Calculated properties

As measured, Mg2GeO4 (Fd-3m) at ambient pressure has a volume of 10.01 Å³/atom (diffraction). According to DFT-HSE06, magnesium orthogermanate (No. 139) (at 16 GPa) has a mean atomic volume of 9 Å³/atom.